First-principles data

Q: What does rSCAN give for Ca2Li5Al2 in P4/mmm, #123 (remark: doubtful: it includes the strain energy of another functional's geometry)?
A: The formation energy is 0.0 eV/atom.

Task: estimate the EAM (force field) result for TiTa2Mo in F-43m, #216.
Answer: volume 17 Å³/atom

Task: estimate the rev-vdW-DF2 result for TiSn2S4Se2 in Cm.
Answer: volume 23 Å³/atom

Q: What does PBEsol give for InGa6As5P2 in Imm2, #44?
A: The hole mass (harmonic mean over directions) is 0.093 m_e.

Task: estimate the r2SCAN+rVV10 result for MgMnIrPt in F-43m, #216 (remark: not the ground state).
Answer: formation energy -0.5 eV/atom

Q: What does HLE17 give for H2Ca2O3 in P-3m1, #164 (+1.6% [11-20] uniaxial strain, lateral dimensions fixed)?
A: The mean electron effective mass is 0.62 m_e.

Q: What does PBEsol give for delafossite AgScO2 in R-3m, #166?
A: The calculated band gap is 2.2 eV.
When it is measured, the optical gap is 3.8 eV (powder, diffuse reflectance).

Task: estimate the PBEsol result for Ca2CrP3 in P-1, #2.
Answer: formation energy -0.8 eV/atom

Task: estimate the DD-r2SCANH result for TlZnSbBr6 in P312, #149.
Answer: calculated band gap 3.8 eV

Task: estimate the r2SCAN result for CoPd2PtTe6 in R-3, #148 (external pressure of 1.5 GPa).
Answer: lattice constant a 6.916 Å, lattice constant c 16.51 Å, density 8.979 g/cm³, mean distance to the nearest neighbour 2.605 Å, shortest distance from Co to its first shell of neighbours 2.559 Å and longest distance from Co to its first shell of neighbours 2.559 Å

Q: What does PBEsol give for Sn3Si3N8 in Pm?
A: The median energy of the optical transitions is 7.317 eV.

Task: estimate the EAM (force field) result for Au2Ag3 in R-3m (remark: without LO-TO splitting).
Answer: highest zone-center phonon frequency 156 cm-1